{"compound": "Co2 Cu2 Ni1", "space_group": "#166", "method": "GGA-PBEsol", "magnetic moment [μB/atom]": 0.77}
{"compound": "C₆H₄Br₂O₂S", "space_group": "#7", "method": "MS0", "electron effective mass [mₑ]": 1.04}
{"compound": "VCu3", "space_group": "Pm-3m", "method": "r2SCAN meta-GGA", "highest spin moment of any atom [μ_B]": 2.378}
{"compound": "C₅H₅NO₃S", "space_group": "#14", "system": "P = 2 GPa", "measured": "C5H5NO3S (P21/c): a = 5.428 Å (single crystal, 298 K, single-crystal X-ray diffraction, on the paper's own axes)", "method": "r²SCAN+D3(BJ)", "a [Å]": 5.024, "lattice parameter b [Å]": 14.70, "c-axis lattice parameter [Å]": 7.657, "density ρ [g/cm³]": 2.009, "avg. NN distance r_NN [Å]": 1.194, "minimum first-shell distance around C [Å]": 1.075}
{"compound": "Al3 Co2", "space_group": "#164", "system": "+2% equibiaxial strain in (112̄0)", "method": "MEAM (force field)", "elastic strain energy [meV atom⁻¹]": 9.119, "half-trace of the in-plane stress tensor (compression negative) [GPa]": 5.063}
{"compound": "Li1 Pt2 Ti1", "space_group": "#123", "method": "GGA-PBEsol", "DOS near E_F (about ±0.2 eV) [states/eV per atom]": 0.560, "average Fermi velocity [10⁵ m/s]": 4.149}
{"compound": "Ba1 F6 Pb1 Sr1", "space_group": "#44", "method": "r2SCAN meta-GGA", "V/N [Å3/atom]": 17.7}
{"compound": "C6 Nb1 Si3 Ti2", "space_group": "#156", "method": "r²SCAN+rVV10", "DOS near E_F (about ±0.4 eV) [states/eV per atom]": 0.246}
{"compound": "Fe1 Nb1 Ni2", "space_group": "#123", "method": "GGA-PBEsol", "magnetic moment [μB/atom]": 0.51}
{"compound": "HfSnSe4", "space_group": "P-3m1", "method": "r²SCAN+D3(BJ)", "calculated bandgap [eV]": 0.76}
{"compound": "Au5 Mo1", "space_group": "#189", "system": "-1% equibiaxial strain in (0001)", "method": "GGA-PBEsol", "DOS near E_F (about ±0.2 eV) [states/eV per atom]": 0.469, "spin polarisation near the Fermi level [%]": 13.75, "highest spin moment of any atom [μ_B]": 0.708, "elastic strain energy [meV atom⁻¹]": 3.562, "half-trace of the in-plane stress tensor (compression negative) [GPa]": -3.677}
{"compound": "Zr3Ru2Pt", "space_group": "P4/mmm", "method": "LAK", "remark": "doubtful", "DOS near E_F (about ±0.2 eV) [states/eV per atom]": 0.588}